[r2SCAN] ZrVN2 (P-6): DOS near EF (about ±0.4 eV) = 0.448 states/eV per atom
[SevenNet-0 (machine-learned potential)] TiPdNi2Ge2 (P4mm): elastic modulus C11 = 170.8 GPa, elastic modulus C12 = 131.3 GPa, elastic modulus C13 = 132.3 GPa, elastic modulus C33 = 201.0 GPa, elastic modulus C44 = -5.78 GPa
[PBEsol] Pb3SnO6 (R-3), +2% uniaxial strain along [11-20], other dimensions held: lowest zone-center optical phonon frequency (negative if imaginary) = 70.67 cm-1
[r2SCAN] ordered Mg0.5Cd0.5Se (Pmc2_1): lattice parameter a = 4.284 Å, cell length b = 7.394 Å, c = 6.956 Å, ρ = 4.441 g/cm3, mean nearest-neighbor separation = 2.594 Å
[r²SCAN+D4] KInO2 (R-3m): V/N = 14.4 Å^3/atom
[HSE06] CsLuSe2 (P6_3/mmc), on the lattice of CsLuS2: computed energy band gap = 2.40 eV
[PET-OMat-S (machine-learned potential)] InGa4Al2P7 (R3m): V/N = 21.6 Å^3/atom
[PET-OMAD-S (machine-learned potential)] stannite-type Cu2HgSnTe4: average lattice thermal conductivity at 300 K = 2.168 W/m·K, κ_lat ⊥ c at 300 K = 2.344 W/m·K, c-axis lattice thermal conductivity at 300 K = 1.814 W/m·K, direction-averaged lattice contribution to the thermal conductivity at 300 K with every element isotopically pure = 2.182 W/m·K [measured: thermal conductivity = 1.1 W/(m K) (295 K, less the electrons' part, lattice part)]
[CHGNet 0.3.0 (machine-learned potential)] BaSrMgMoO6 (F-43m), at 5 GPa: V/N = 12.8 Å^3/atom
[PBEsol] TlVF6 (R-3m): Debye temperature from elastic constants = 160.7 K
[LAK] Ba2CdO3 (P-3m1): formation energy = -2.26 eV atom⁻¹
[r2SCAN] Pd4S (P-42_1c): V/N = 14.9 Å^3/atom
[r²SCAN0] TaNb2AsBi2 (Imm2): V/N = 20.7 Å^3/atom
[HSE06] ordered In0.75Ga0.25P0.75As0.25 (Cm), +2.4% biaxial strain in the (001) plane: computed energy band gap = 0.86 eV
[LDA] Ag2ZnSnS4 (I-4), at 8 GPa: computed Eg^dir = 0.473 eV
[HSE06] Zr2TiPt3GeSi2 (Imm2), +1.5% shear strain between [010] and [001]: computed energy band gap = 1.64 eV